| Crystal | Space group | Case | measured | Functional | Remark | Calculated smallest direct gap [eV] |
|---|---|---|---|---|---|---|
| In2Al2GaP4As | Imm2 | - | - | B3LYP | - | 2.463 |
| BeH2 | I-42d | -3.6% uniaxial strain along [100] | - | GW (G₀W₀@HSE06) | - | 8.987 |
| Cd2Zn3SSe4 | R3m | - | - | HISS | - | 2.253 |
| In3Al3Sb2As4 | P3m1 | pressure: 4 GPa | - | r²SCAN+D4 | - | 0.889 |
| Cu2ZnPbSe4 | I-4 | pressure: 6 GPa | - | hybrid DFT (HSE06) | doubtful | 0.201 |
| vacancy-ordered double perovskite Rb2SnCl6 | Fm-3m | +2% uniaxial strain along [001] | unstrained Rb2SnCl6 (Fm-3m): optical gap = 4.42 eV (powder, diffuse reflectance) | RS-DDH | - | 5.460 |
| KBa2AsO5 | Immm | - | - | GW (G₀W₀@HSE06) | - | 4.633 |
| BaMgGeSe4 | P4/nbm | - | - | DFT (PBEsol) | - | 1.677 |
| La3O4I | P4/mmm | with the lattice vectors of La3O4At | - | DFT (PBEsol) | - | 2.986 |
| wolframite-type ScTaO4 | - | - | - | r²SCAN0 | - | 6.950 |
| Ba2CdO3 | Immm | - | - | DFT (PBEsol) | - | 1.779 |
| Cs2GeCl5I | I4mm | under biaxial strain of +1.5% in the (110) plane, other dimensions fixed | - | hybrid DFT (HSE06) | - | 2.259 |
| K2Ag2ZrSe4 | C2/m | - | - | DFT (r2SCAN) | - | 0.338 |
| InAl3P4 | Amm2 | - | - | hybrid DFT (HSE06) | - | 2.185 |
| AlB2P2Sb | P3m1 | with the lattice vectors of GaB2P2Sb | - | sX-LDA | - | 0.928 |
| Pb4SSeTe2 | P3m1 | on the lattice of Hg4SSeTe2 | - | hybrid DFT (HSE06) | - | 0.576 |